Formula & Symmetry & System & Method & Remark & Result & lab value \\
\hline
MgLa₄Sr & P4/mmm & - & DFT (r2SCAN) & - & ΔE_f 0.0 eV/atom & - \\
CoNi2Pd & P4/mmm & +2% biaxial strain in the (001) plane & DFT (PBEsol) & - & a 2.614 Å; unit-cell parameter c 6.833 Å; ρ_calc 10.05 g/cc; average nearest-neighbor distance 2.471 Å; shortest Co–neighbor distance in the first coordination shell 2.423 Å; longest Co bond length in the first coordination shell 2.614 Å & - \\
La₅SbBi₄ & I4/m & -1% uniaxial strain along [001] & DFT (r2SCAN) & - & mean density of states in a window of roughly ±0.2 eV centred on E_F 0.076 states/eV per atom; strain energy 1.468 meV atom⁻¹; tension-positive uniaxial stress -1.280 GPa & - \\
InS & Pnnm & +1.5% uniaxial strain along [001] & DFT-LDA & - & calculated band gap E_g 1.5 eV & unstrained InS (Pnnm): band gap 1.9 eV (single crystal, 300 K, optical measurements) \\
Sb2InSn & Cmmm & - & MACE-MPA-0 (machine-learned potential) & - & arithmetic mean of the Voigt and Reuss shear moduli 19.97 GPa; Young's modulus (Voigt–Reuss–Hill average) 52.40 GPa; highest phonon frequency at q = 0 for the cell used in the calculation 105.2 cm-1; isotropic Poisson ratio (VRH) 0.312; aggregate compressional wave velocity V_P 3.266 km s⁻¹; S-wave velocity of the polycrystalline material 1.708 km s⁻¹ & - \\
A-type Tb₂O₃ & - & - & PBEsol+SOC & - & magnetization M 2.4 μB/atom & - \\
Fe6BSi2 & P-62m & - & DFT-LDA & - & mean density of states in a window of roughly ±0.2 eV centred on E_F 0.766 states/eV per atom; spin polarization near the Fermi level -38.11 %; largest single-site spin moment (m_max) 2.089 μB & - \\
Heusler GaFe₂Ti & - & - & r²SCAN-L & - & magnetization M 0.2 μB/atom & - \\
SnGeSi₈ & Imm2 & - & WC & - & atomic volume 22 Å³ per atom & - \\
Co₄NbTi₂Ge₄ & Immm & +1.5% biaxial strain in the (010) plane & DFT (PBEsol) & - & calculated band gap E_g 0.0 eV & - \\
PtTi₃ & Pm3̄m & - & DFT (PBEsol) & - & mean density of states in a window of roughly ±0.2 eV centred on E_F 1.578 states/eV per atom; average band velocity magnitude at E_F 2.371 10⁵ m/s & - \\
Al₃Ni₂CoRu₂ & R3m & - & DFT (PBEsol) & - & ΔE_f -0.4 eV/atom & - \\
Cu₂Ag₂Co & I4/mmm & +2% biaxial strain in the (001) plane, other dimensions held & mTASK & - & magnetization M 0.4 μB/atom & - \\
BiSF & P6₃mc & - & HSE06+D3(BJ) & doubtful: it includes the strain energy of another functional's geometry & ΔE_f -1.3 eV/atom & - \\
HgCdBeSe₃ & Cm & - & DFT (PBEsol) & - & compression modulus 58 GPa & - \\
Li₃SbO₄ & I4/mmm & on the lattice of Li3UO4 & DFT (r2SCAN) & - & electron effective mass 0.55 mₑ & - \\
GaZn₂AgS₄ & C2 & - & MACE-MPA-0 (machine-learned potential) & - & E − E(I4̄2m ordering) 11.88 meV atom⁻¹ & - \\
CuAu₂P & P4/mmm & - & DFT (PBEsol) & doubtful & average band velocity magnitude at E_F 7.193 10⁵ m/s & - \\
Mn₆Zr₂B & Fm3̄m & spins parallel & WC & - & calculated band gap E_g 0.0 eV & - \\
Mg3Pt3Zn2 & Immm & +1.5% biaxial strain in the (001) plane, other dimensions held & TASK & - & calculated band gap E_g 0.0 eV & - \\
CuPdNi₂Mn₂ & I4mm & - & PET-OMat-S (machine-learned potential) & - & atomic volume 13 Å³ per atom & - \\
Pd₄La₂As₃Sb & P4̄m2 & - & r²SCAN+SOC & - & atomic volume 21 Å³ per atom & - \\
PdLa₄O₇ & C2/m & +1% uniaxial strain along [001], other dimensions held & PET-OMAD-S (machine-learned potential) & - & strain energy 0.843 meV atom⁻¹; tension-positive uniaxial stress 1.589 GPa & - \\
Cu₂Na₄PSb & Amm2 & - & PET-OMat-S (machine-learned potential) & - & lowest optical phonon frequency at Γ (imaginary shown as negative) 77.88 cm-1 & - \\
InVO4 & Cmcm & - & hybrid DFT (HSE06) & - & calculated band gap E_g 4.8 eV & - \\
ZnPdPr₂O₆ & R3̄ & - & PBEsol+SOC & - & magnetization M 0.4 μB/atom & - \\
InB₄N₅ & Imm2 & - & PET-MAD-S 1.6 (machine-learned potential) & - & compression modulus 307 GPa & - \\
scheelite-type NaO₄I & - & +1% biaxial strain in the (001) plane & DFT (PBEsol) & - & ε_⊥ (normal to the (001) plane) -0.731 % & - \\
ScLaOSe₂ & P4/nmm & - & hybrid DFT (HSE06) & - & calculated band gap E_g 0.8 eV & - \\
PdCu2Sn4 & R-3m & - & PET-OMat-S (machine-learned potential) & - & arithmetic mean of the Voigt and Reuss shear moduli 22.72 GPa; Young's modulus (Voigt–Reuss–Hill average) 62.19 GPa; elastic stiffness c11 104.5 GPa; elastic stiffness c12 75.13 GPa; elastic stiffness c13 56.82 GPa; elastic stiffness c33 124.2 GPa & - \\
AgAlSiTe4 & I-4 & - & PET-OMAD-S (machine-learned potential) & - & lowest optical phonon frequency at Γ (imaginary shown as negative) 45.21 cm-1 & - \\
Mg2CdBN3 & P63/mmc & - & AM05 & without LO-TO splitting & ω_max(Γ) 1771 cm-1 & - \\